DFT results

| Compound | Space group | Case | Method | Remark | Result | lab value |
|---|---|---|---|---|---|---|
| In2Al2PSb3 | Pmm2 | - | PET-OMat-S (machine-learned potential) | - | shear modulus (Hill average) 24.80 GPa; Young's modulus (Hill average) 63.37 GPa; Poisson's ratio (Hill average) 0.278; Vickers hardness (empirical estimate) 3.745 GPa; longitudinal speed of sound in a polycrystal 4.172 km/s; transverse speed of sound in a polycrystal 2.315 km/s | - |
| trigonal In4N2PAs | P3m1 | - | r2SCAN meta-GGA | - | density of states within about 0.2 eV of the Fermi level 0.088 states/eV per atom | - |
| alpha-VIr | - | - | r2SCAN meta-GGA | - | density of states within about 0.2 eV of the Fermi level 0.504 states/eV per atom; mean Fermi velocity 3.122 10⁵ m/s | - |
| triclinic Na2LiInBrCl5 | P1 | - | DFT (PBEsol) | - | shear modulus (Hill average) 7.95 GPa; Young's modulus (Hill average) 20.21 GPa; highest zone-centre vibration of the computed cell 281.4 cm⁻¹; energy of mixing from Na2LiInBr6 and Na2LiInCl6 in the R3 structure 1.423 meV/atom; Poisson's ratio (Hill average) 0.272; longitudinal speed of sound in a polycrystal 3.043 km/s | - |
| In3AlN2As2 | Cm | - | DFT (PBEsol) | - | formation energy -0.04 eV/atom | - |
| TiTaNbRu3 | P4mm | - | PBEsol+SOC | doubtful: it includes the strain energy of another functional's geometry | formation energy -0.40 eV/atom | - |
| monoclinic ordered Cs0.5K0.5BiO2 | C2 | - | DFT (PBEsol) | - | static dielectric constant 14.2 | - |
| NiAl | Pmmn | - | HSE12s | - | volume 12.2 Å³/atom | NiAl (Pm-3m): volume = 11.96 Å³/atom (diffraction) |
| Ca3AsIBr2 | P4/mmm | - | DFT (PBEsol) | without LO-TO splitting | highest zone-center phonon 211 cm-1 | - |
| tetragonal Pb4CGe3 | P-4m2 | +3% biaxial strain in the (001) plane, other dimensions held | rev-vdW-DF2 | - | density of states within about 0.2 eV of the Fermi level 0.296 states/eV per atom; energy relative to the unstrained cell 14.05 meV/atom; mean in-plane stress, positive in tension 2.295 GPa | - |
| cubic NbMnRuIr | F-43m | - | PET-OMat-S (machine-learned potential) | - | formation energy -0.27 eV/atom | - |
| PbSn3Te4 | Cmmm | - | DFT (PBEsol) | - | formation energy -0.31 eV/atom | - |
| orthorhombic Ta2O5 | Cmmm | at 3 GPa | vdW-DF2 | - | volume 14.3 Å³/atom | Ta2O5 (Pmmm) at ambient pressure: volume = 12.73 Å³/atom (diffraction) |
| monoclinic ZrTiVSi6 | Cm | - | PET-OMAD-S (machine-learned potential) | doubtful: it relaxed to a cell whose proportions differ from the given one's by over 8% | bulk modulus 135 GPa | - |
| orthorhombic Ga2SeTe2 | Imm2 | at 8 GPa | r2SCAN meta-GGA | without LO-TO splitting | highest zone-center phonon 291 cm-1 | - |
| tetragonal GaMoO4F | P4/nmm | at 8 GPa | HSE06 hybrid DFT | - | calculated band gap 4.70 eV | - |
| orthorhombic ordered Hg0.75Zn0.25Se0.25Te0.75 | Pmm2 | +2.4% biaxial strain in the (001) plane | PET-OMAD-S (machine-learned potential) | - | volume 31.8 Å³/atom | - |
| cubic CdGa2O4 | Fd-3m | on the lattice of ZnGa2O4 | HSE06+BSE | - | refractive index at 589 nm with excitons 2.006 | - |
| MgIr3 | Imm2 | -2.25% biaxial strain in the (001) plane, other dimensions held | DFT (PBEsol) | without LO-TO splitting | highest zone-center phonon 384 cm-1 | - |
| cubic Cs3NaSe | Pm-3m | - | SOGGA | - | volume 66.6 Å³/atom | - |
| rhombohedral WAl5 | R32 | +1.2% uniaxial strain along [1-100] | HISS | - | calculated band gap 0.00 eV | - |
| monoclinic Sr2YLuAg2Se6 | Cm | - | WC | - | calculated band gap 0.76 eV | - |
| trigonal ordered Sc0.5Ga0.5N | P3m1 | -1.5% uniaxial strain along [1-100] | PET-MAD-S 1.6 (machine-learned potential) | without LO-TO splitting | highest zone-center phonon 649 cm-1 | - |
| CuHg2InSe4 | I-42m | - | DFT (PBEsol) | - | elastic constant C44 26.38 GPa; Poisson's ratio (Hill average) 0.357; longitudinal speed of sound in a polycrystal 3.386 km/s; transverse speed of sound in a polycrystal 1.597 km/s; elastic Debye temperature 179.8 K | - |
| orthorhombic Y2GeSi2 | Immm | - | DFT (PBEsol) | - | density of states within about 0.2 eV of the Fermi level 0.288 states/eV per atom; shear modulus (Hill average) 56.98 GPa; Young's modulus (Hill average) 140.1 GPa; Drude plasma energy (mean over directions) 3.854 eV; resistivity times mean free path, ρλ (mean over directions) 22.96 10⁻¹⁶ Ω m²; Poisson's ratio (Hill average) 0.229 | - |
| Nb2MoAl | P42/mmc | on the lattice of V2MoAl | SCAN+rVV10 | - | density of states within about 0.2 eV of the Fermi level 0.912 states/eV per atom | - |
| monoclinic InGa3As3N | Pm | +1.2% uniaxial strain along [001] | r2SCAN meta-GGA | - | longest distance from N to its first shell of neighbours 1.975 Å; mean transverse strain -0.280 % | - |
| Hf3N4 | C2/m | -0.75% biaxial strain in the (001) plane | DFT-LDA | - | energy relative to the unstrained cell 1.947 meV/atom; mean in-plane stress, positive in tension -3.345 GPa | - |
| monoclinic ordered In0.5Ga0.5N | Cm | - | PET-OMAD-S (machine-learned potential) | - | shear modulus (Hill average) 70.61 GPa; Young's modulus (Hill average) 183.3 GPa; highest zone-centre vibration of the computed cell 631.7 cm⁻¹; energy of mixing from InN and GaN in the P63mc structure 50.51 meV/atom; Poisson's ratio (Hill average) 0.298; Vickers hardness (empirical estimate) 10.66 GPa | - |
| HfSnO4 | I41/amd | - | DFT-LDA | - | mean electronic relative permittivity 4.805; long-wavelength refractive index (mean over directions) 2.192; birefringence (extraordinary less ordinary index) 0.196 | - |
| cubic LiMgHgBi | F-43m | - | DFT (PBEsol) | without LO-TO splitting | highest zone-center phonon 211 cm-1 | - |
| tetragonal LaLuV2O8 | I-4m2 | - | HISS | - | volume 13.8 Å³/atom | - |